Calculated properties

NbTaY2O8 in Immm by PBE -> CBM effective mass 1.06 m_0
LiGaAsI in R3m, (11-20) surface, 10.4 Å film by MACE-MPA-0 (machine-learned potential) -> surface energy per unit area 0.31 J/m^2
VTi2Zr2N5 in Imm2 by PBE (remark: doubtful: it includes the strain energy of another functional's geometry) -> heat of formation -1.77 eV per atom
RhCo in P-6m2, neutral Co vacancy, 36-atom cell by PBE -> density of states within about 0.4 eV of the Fermi energy 1.246 states/eV per atom, spin polarisation in the vicinity of the Fermi level -18.78 %, M_tot per cell 43.24 Bohr magnetons, max. atomic spin moment ms 2.001 Bohr magnetons
Mo in Im-3m, (110) surface, 6.7 Å film by PBE -> workfunction 4.67 eV [experiment: work function 4.95 eV ((110) face)]
AlGaO3(11-20) slab in R3c, 4.9 Å thick film by PBE -> valence band maximum below the vacuum level 6.80 eV
HgCdCs2Cl6 in Fm-3m by LDA -> atomic volume 27.3 Å³ per atom
theta-TaN by PBE -> density of states within about 0.2 eV of the Fermi energy 0.031 states/eV per atom
W3ReS4Se4 in R3m by rev-vdW-DF2 (remark: doubtful) -> density of states within about 0.4 eV of the Fermi energy 0.290 states/eV per atom
GaInO3 in R3c, Ge-on-In substitution, 1-in-8 replacement by LDA -> substitution energy E_sub 1.15 eV
ReMoS2Te2 in Imm2, neutral Te monovacancy (next to 1 Mo and 2 Re), relative to the pure elements, supercell of 24 atoms by PET-OMAD-S (machine-learned potential) -> formation energy 2.47 eV
BaSi6N8O in Imm2, neutral Si interstitial, 32-atom cell by PBEsol (remark: doubtful: the cell isn't fully relaxed) -> theoretical widest DOS gap near the Fermi level EF 1.134 eV, theoretical HOMO-LUMO gap 1.134 eV
Co, (111) surface slab, thickness t ≈ 10 Å by vdW-DF -> net spin moment 1.63 μB per atom
Ag3Sb(100) slab in Pmmn, 4.9 Å thick film by PBEsol+D3 -> workfunction 4.43 eV
zinc-blende ScN in F-43m by PBEsol -> theoretical widest DOS gap near the Fermi level EF 2.357 eV, theoretical HOMO-LUMO gap 2.357 eV [experiment: ScN (Fm-3m): band gap 0.9 eV]
CeAuSn in P63mc by PBEsol -> density of states within about 0.4 eV of the Fermi energy 1.673 states/eV per atom, spin polarisation in the vicinity of the Fermi level 79.79 %, max. atomic spin moment ms 0.855 Bohr magnetons
ScAlO3 in R32 by PBE -> theoretical widest DOS gap near the Fermi level EF 4.335 eV, theoretical HOMO-LUMO gap 4.335 eV
antifluorite Na2Te(111) slab, 8.2 Å thick film by LDA -> E_vac − E_CBM 2.18 eV
SnVSe2S2, two-dimensional crystal by LDA -> net spin moment 0.00 μB per atom
SnSi2CGe2 in Imm2 by PET-OMAD-S (machine-learned potential) -> G_Hill 51.43 GPa, Hill-averaged Young's modulus 129.6 GPa
PbSn3Se2Te2 in I4/mmm by SevenNet-l3i5 (machine-learned potential) (remark: doubtful: the cell and its end members may not have kept one structure) -> mixing enthalpy with respect to P4/mmm Pb2SeTe and P4/mmm Sn2SeTe -2.301 meV per atom
tetragonal HfO2 by PBEsol -> theoretical direct band gap 4.604 eV [experiment: HfO2 (monoclinic, P21/c): smallest direct gap 5.61 eV (powder, 300 K, diffuse reflectance)]
PdNi2 in P-3m1, (11-20) surface, 4.0 Å film by PBE -> surface energy per unit area 1.81 J/m^2
Al3ScO6(10-10) slab in P-3m1, 5.4 Å thick film by HSE06 -> valence band maximum below the vacuum level 7.56 eV
Al2Ga4As5P in P1 by MACE-MPA-0 (machine-learned potential) -> heat of formation -0.41 eV per atom
La4CuNiO8 in Cmmm by WC (remark: doubtful) -> density of states within about 0.4 eV of the Fermi energy 0.368 states/eV per atom, spin polarisation in the vicinity of the Fermi level -44.71 %
MnP-type PtGe(001) slab, 9.1 Å thick film by LDA -> average distance from each atom to its closest neighbor 2.466 Å, z_max − z_min of the slab's atomic positions 8.177 Å, shortest interatomic distance 2.432 Å
demicheleite-(I) (BiSI), (010) slab, 8.3 Å thick film by LDA -> valence band maximum below the vacuum level 6.22 eV [experiment: BiSI (Pnma): ionisation energy 6.1 eV (approximate; BiOI contamination observed on sample surface)]
Al5Ta3 in Pmmm, neutral Ta monovacancy (next to 10 Al and 2 Ta), supercell size: 32 atoms by r2SCAN -> average outward displacement of the defect's nearest neighbors -0.038 Å, largest displacement of a host atom 0.112 Å
GaSc2N3(001) slab in I4/mmm, 19.7 Å thick film by PBEsol -> average distance from each atom to its closest neighbor 2.128 Å, z_max − z_min of the slab's atomic positions 17.37 Å, shortest interatomic distance 2.087 Å
Ti2FeS4(001) slab in C2/m, 10.0 Å thick film by RPBE (remark: doubtful: it includes the strain energy of another functional's geometry) -> surface energy per unit area 1.33 J/m^2
KO4Br in I41/a by HSE06@PBE -> theoretical Eg 5.10 eV